rhombohedral Sb by vdW-DF3-opt2 → cell volume per atom 31.1 Å³ per atom; vs experimental value: volume = 30.14 Å³/atom (diffraction)
barium terbium niobium oxide (Ba₂TbNbO₆) (space group I4/m) by LDA → cell volume per atom 14.5 Å³ per atom; vs experimental value: volume = 15.19 Å³/atom (diffraction)
portlandite Ca(OH)₂ by HSE06 → cell volume per atom 11.2 Å³ per atom; vs experimental value: volume = 10.96 Å³/atom (diffraction)
palmierite-type Ba₃V₂O₈ by r2SCAN0 → cell volume per atom 15.7 Å³ per atom; vs experimental value: volume = 15.79 Å³/atom (diffraction)
bixbyite Dy₂O₃ by r2SCAN+D4 → cell volume per atom 14.8 Å³ per atom; vs experimental value: volume = 15.01 Å³/atom (diffraction)
schreibersite (Fe₃P) by r2SCAN → cell volume per atom 11.4 Å³ per atom
K2WO4 (space group C2/m) by r2SCAN+D3 → cell volume per atom 17.9 Å³ per atom; vs experimental value: volume = 18.36 Å³/atom (diffraction)
ruthenium titanium silicide (Ru₂TiSi) (space group Fm3̄m) by r2SCAN+rVV10 → cell volume per atom 13.2 Å³ per atom
barium manganese oxide (BaMnO₃) (space group P6₃mc) by MS2 → cell volume per atom 13.5 Å³ per atom; vs experimental value: BaMnO3 (P63/mmc): volume = 13.54 Å³/atom (diffraction)
CrS (space group C2/c) by HSEsol → cell volume per atom 16.7 Å³ per atom; vs experimental value: CrS (P63/mmc): volume = 14.81 Å³/atom (diffraction)
tetragonal KO₂ (space group I4/mmm) by HSEsol → cell volume per atom 16.7 Å³ per atom; vs experimental value: volume = 18.16 Å³/atom (diffraction)
Na2In2GeSe6 (space group Cc) by B3LYP → cell volume per atom 31.4 Å³ per atom; vs experimental value: volume = 28.33 Å³/atom (293 K, diffraction)
iridium selenide (IrSe₂) (space group Pnma) by BEEF-vdW → cell volume per atom 20.6 Å³ per atom; vs experimental value: volume = 19.35 Å³/atom (diffraction)
LaCuOS (space group P4/nmm) by vdW-DF3-opt2 → cell volume per atom 16.6 Å³ per atom; vs experimental value: volume = 17.00 Å³/atom (diffraction)
orthorhombic AgNbO₃ (space group Pbcm) by rev-vdW-DF2 → cell volume per atom 12.3 Å³ per atom; vs experimental value: volume = 12.15 Å³/atom (292 K, diffraction)
alpha-TeO₂ (space group P4₁2₁2) by r2SCANh → cell volume per atom 15.0 Å³ per atom; vs experimental value: volume = 14.70 Å³/atom (diffraction)
MnPS₃ (space group C2/m) by LAK → cell volume per atom 21.7 Å³ per atom
B3 AlAs by OFR2 → cell volume per atom 22.7 Å³ per atom; vs experimental value: volume = 22.67 Å³/atom (diffraction)
LuNi intermetallic (space group Pnma) by r2SCAN → cell volume per atom 18.4 Å³ per atom
ErFeO₃ orthoferrite by RPBE → cell volume per atom 11.6 Å³ per atom; vs experimental value: volume = 11.15 Å³/atom (diffraction)
KBO₂ (space group R3̄c) by vdW-DF3-opt2 → cell volume per atom 13.9 Å³ per atom; vs experimental value: volume = 14.37 Å³/atom (diffraction)
Y₅Pb₃ intermetallic (space group P6₃/mcm) by PET-OMATPES (a learned potential that was trained on r2SCAN), at its own relaxed structure and not DFT's → cell volume per atom 29.3 Å³ per atom
GaCl3 (space group C2/m) by BLYP (remark: it relaxed far from the starting structure) → cell volume per atom 131.1 Å³ per atom; vs experimental value: volume = 29.31 Å³/atom (diffraction)
zincblende BeSe by revPBE+D3 → cell volume per atom 16.3 Å³ per atom